Simulation summary

## Sr2RuO2S2 [I4/mmm, No. 139], under biaxial strain of -0.75% in the (110) plane
PBEsol results
cell volume per atom: 16.8 A^3/atom

## Cu2InScO4 [P-3m1, No. 164], using the Cu2InAlO4 cell parameters
SevenNet-l3i5 (machine-learned potential) results
softest optical mode frequency at q = 0 (negative if unstable): 29.60 1/cm

## Ba2ZrTiO6 [P4/mmm, No. 123], +3% equibiaxial strain in (001), other strain components zero
PBEsol results
remark: doubtful
directionally averaged hole effective mass (harmonic mean): 1.248 m_e
total energy per atom referenced to zero strain: 27.59 meV atom⁻¹

## SnGe3O8 [C2/m, No. 12], -1% strain applied along the [001] axis
PBEsol results
calculated minimum direct band gap: 1.564 eV

## PtCoOSe [R3m, No. 160], +2.25% strain applied along the [1-100] axis
MACE-MPA-0 (machine-learned potential) results
remark: doubtful: it relaxed to a cell whose proportions differ from the given one's by over 8%
cell volume per atom: 14.8 A^3/atom

## InAl3N4 [P3m1]
r²SCAN results
remark: without LO-TO splitting
highest optical phonon frequency at Γ: 836 1/cm

## Si2GeSn [P-4m2, No. 115]
PBEsol results
cell volume per atom: 24.1 A^3/atom

## CoPdSi2 [P4mm, No. 99]
PET-OMat-S (machine-learned potential) results
ΔH_f: -0.43 eV/atom

## 1T-PtSe2, under biaxial strain of -0.75% in the (0001) plane
PBE+D3(BJ) results
softest optical mode frequency at q = 0 (negative if unstable): 162.4 1/cm

## MgSn2CdO4 [Pm, No. 6]
PBE results
calculated minimum direct band gap: 1.306 eV

## Ti3Ga [P6_3/mmc, No. 194], using the Ti3Sn cell parameters
WC results
remark: doubtful
density of states within about 0.2 eV of the Fermi energy: 0.879 states/eV per atom

## Tl3NbSe4 [I-43m]
WC results
directionally averaged hole effective mass (harmonic mean): 0.714 m_e

## Sc2InN3 [Immm, No. 71]
PBEsol results
calculated E_gap: 1.07 eV

## SnSiGe2 [Cm]
r²SCAN results
cell parameter a: 15.31 angstrom
unit-cell edge length b: 4.100 angstrom
unit-cell edge length c: 9.853 angstrom
crystal density: 4.893 g/cm3
mean nearest-neighbor separation: 2.464 angstrom
β angle of the conventional unit cell: 105.9 °

## MgZnO2 [P-4m2, No. 115]
PBE results
calculated minimum direct band gap: 2.101 eV
observed: MgZnO2 (alloy, P63mc): band gap 4.5 eV (film)

## LiAsCr4O8 [Imm2, No. 44]
PBE results
total magnetic moment per atom: 0.00 Bohr magnetons per atom

## Ge5Si3 [Pmm2], +0.75% uniaxial strain along [100]
PBEsol results
cell volume per atom: 21.9 A^3/atom

## kesterite Ag2ZnSnS4
r²SCAN results
isotropic shear modulus μ (Hill approximation): 17.05 GPa
Young's modulus E in the Hill approximation: 46.82 GPa
relative total energy (Pmn21 phase taken as zero): -11.21 meV atom⁻¹
Poisson's ratio (Hill): 0.373
longitudinal sound velocity v_l (polycrystalline): 4.206 km/s

## Cd2SSe [P3m1, No. 156], +1% strain applied along the [0001] axis
LDA results
remark: without LO-TO splitting
highest optical phonon frequency at Γ: 272 1/cm

## CdZnSSe [Pmm2, No. 25], under biaxial strain of +2.25% in the (100) plane
PBEsol results
total energy per atom referenced to zero strain: 7.648 meV atom⁻¹
average in-plane stress (tensile positive): 2.422 GPa

## Zr6GaSn [P-6m2], -2% biaxial strain in the (0001) plane
PBE results
cell volume per atom: 20.9 A^3/atom

## Sb2S3, free-standing 2D crystal, using the Sb2Se3 cell parameters
LDA results
mean nearest-neighbor separation: 2.545 angstrom
thickness d from the bottommost to the topmost atom: 5.409 angstrom
mean first-shell distance ⟨R⟩ for the S site: 2.730 angstrom

## BaCaTi2O6 [P4/mmm, No. 123], +0.8% strain applied along the [110] axis
r²SCAN results
remark: doubtful
directionally averaged hole effective mass (harmonic mean): 1.215 m_e

## fcc Ti
PBEsol results
elastic stiffness constant C44: 59.02 GPa
Poisson's ratio (Hill): 0.352
longitudinal sound velocity v_l (polycrystalline): 5.854 km/s
S-wave velocity of the polycrystalline material: 2.795 km/s
Debye temperature Θ_D from the average sound velocity: 366.6 K
observed: Ti (P63/mmc): Poisson's ratio 0.321 (293 K), longitudinal speed of sound 6100 m/s, or 6.1 km/s (298 K), transverse speed of sound 3.11 km/s (polycrystal, 293 K); Ti (hexagonal, P63/mmc): Debye temperature 426 K (approximate)

## PtNiGe [Pmn2_1, No. 31]
PET-OMat-S (machine-learned potential) results
isotropic shear modulus μ (Hill approximation): 25.24 GPa
Young's modulus E in the Hill approximation: 71.75 GPa
Poisson's ratio (Hill): 0.421
longitudinal sound velocity v_l (polycrystalline): 3.846 km/s
S-wave velocity of the polycrystalline material: 1.418 km/s
Debye temperature Θ_D from the average sound velocity: 197.1 K

## Ga3P2As [P3m1, No. 156]
PBEsol+D3 results
cell volume per atom: 21.0 A^3/atom

## PdPtSn8 [C222, No. 21], +3% axial strain along [100] at fixed cross-section
PET-MAD-S 1.6 (machine-learned potential) results
total energy per atom referenced to zero strain: 5.962 meV atom⁻¹
uniaxial stress (+ tensile, − compressive): 2.550 GPa

## HfZr3O8 [P-4m2], +1.8% shear strain between [110] and [001]
mBJ results
calculated minimum direct band gap: 5.167 eV

## K3Mn2O2F7 [C2/c]
PBE+U results
maximum local spin moment: 2.820 Bohr magnetons

## rhombohedral LaFeO3, AFM, alternating (0001) planes
HSE03 results
total magnetic moment per atom: 0.00 Bohr magnetons per atom
observed: LaFeO3 (orthorhombic perovskite, Pnma): saturation moment per atom 0.0088 μB (single crystal, in a saturating field, weak ferromagnetic moment of canted antiferromagnet, bulk)

## ScCuS2 [P3m1, No. 156], at 1.5 gigapascals
LDA results
calculated E_gap: 0.78 eV
observed: ScCuS2 (P3m1) at ambient pressure: band gap 2.05 eV (powder, diffuse reflection spectroscopy)

## Zr2S3Se [P3m1, No. 156]
rev-vdW-DF2 results
cell volume per atom: 23.4 A^3/atom